DFT results

Compound & Symmetry & Functional & Result & lab value \\
\hline
double perovskite CrNbO$_6$Sr$_2$ & - & DFT (r2SCAN) & net moment 0.00 μB per atom & - \\
Mg2OSe & Pmmn & hybrid DFT (HSE06) & calculated least direct gap 3.62 eV; density 3.96 g/cm³; energy above competing phases 67 meV/atom & - \\
rhombohedral Sb$_2$Te$_3$ & - & Boltzmann equation in r2SCAN+rVV10 & share of the lattice thermal conductivity that is tunnelling between modes at 300 K by the Boltzmann equation in r2SCAN 9.71 %; ratio of the lattice thermal conductivity in r2SCAN with dispersion forces at 300 K in the best direction to that in the worst 2.87; lattice thermal conductivity in its worst direction at 300 K by the Boltzmann equation in r2SCAN 0.71 W/(m K); mean width of the phonons, as a share of their frequency, in r2SCAN with dispersion forces at 300 K 3.2 %; mean lattice thermal conductivity at 300 K by the Boltzmann equation in r2SCAN 1.60 W/(m K) & thermal conductivity = 4.2 W/(m K) (p-type, total) \\
La$_4$S$_3$ & Cmmm & DFT (r2SCAN) & volume 28.9 Å³ per atom & - \\
MoN$_4$Zn$_3$ & Pmn2$_1$ & DFT (r2SCAN) & electronic permittivity 7.04; lowest optical vibration at Γ 108 cm⁻¹; highest vibration at Γ, with the longitudinal shift 849 cm⁻¹ & - \\
SrRhAs2 & Cmcm & DFT (r2SCAN) & net moment 0.00 μB per atom & - \\
NSc$_2$Zn(150) slab & Cmcm & DFT (r2SCAN) & work function 3.13 eV & - \\
Ba$_2$O$_8$Si$_2$V & P4bm & r2SCAN+U & volume 14.6 Å³ per atom & volume = 14.53 Å³/atom (diffraction) \\